trigonal Fe2Al3 (P-3m1), using the Fe2Ga3 cell parameters
functional: LDA (VWN)
magnetization M: 0.7 Bohr magnetons per atom

rhombohedral Ca2Ni3As (R-3m)
functional: SevenNet-l3i5 (machine-learned potential)
C44: 35.04 GPa
Poisson's ratio (Hill): 0.317
longitudinal wave speed c_L in a polycrystal: 5.259 km s⁻¹
transverse acoustic velocity v_T in polycrystalline form: 2.724 km s⁻¹
elastic Debye temperature θ_D: 360.3 K

LiSrSb (P4/nmm)
functional: r2SCAN
lowest optical phonon frequency at Γ (imaginary shown as negative): 75.06 cm-1

cubic Hf2AgGa (Fm-3m)
functional: PBEsol
ΔE_f: -0.2 eV/atom

tetragonal Ga2AlBAs4 (P-42m)
functional: PET-OMat-S (machine-learned potential)
cell volume per atom: 21 Å³ per atom

hexagonal Ca2Cu2PAs (P-6m2), uniaxial strain ε = +1.6% along [1-100]
functional: MACE-MPA-0 (machine-learned potential)
remark: without LO-TO splitting
maximum zone-center phonon frequency (no LO-TO splitting): 243 cm-1

orthorhombic KAgCu2Br4 (I222)
functional: SCAN
cell volume per atom: 28 Å³ per atom

NbTiMo4 (Cmm2)
functional: HSE06
density of states within about 0.2 eV of the Fermi energy: 0.629 states/eV per atom

orthorhombic GaTaO4 (Cmmm)
functional: HSE06
theoretical lowest direct band-gap energy E_dir: 3.564 eV

RbCu3TeSe (P3m1)
functional: r2SCAN
conduction-band effective mass: 0.37 m0

tetragonal Co3NiSi2 (P-4m2)
functional: LDA
cell volume per atom: 12 Å³ per atom

Sc4RhPd3 (P4/mmm)
functional: PBEsol
resistivity ρ at 300 K: 13 uOhm cm

L10 NbIr, (110)-plane biaxial strain: +1.6%, cell clamped out of plane
functional: PET-OMAD-S (machine-learned potential)
remark: without LO-TO splitting
maximum zone-center phonon frequency (no LO-TO splitting): 188 cm-1

chalcopyrite AgGaSe2 (I-42d), +1.6% uniaxial strain along [110]
functional: PET-OMAD-S+D3(BJ) (machine-learned potential)
remark: without LO-TO splitting
maximum zone-center phonon frequency (no LO-TO splitting): 248 cm-1
expt.: unstrained AgGaSe2 (I-42d): highest zone-centre phonon = 252 cm⁻¹ (by infrared spectroscopy)

tetragonal CaYNO (P4/mmm)
functional: WC
cell volume per atom: 14 Å³ per atom

trigonal SrSc2ZrO6 (P-3m1)
functional: PBEsol
conduction-band effective mass: 1.08 m0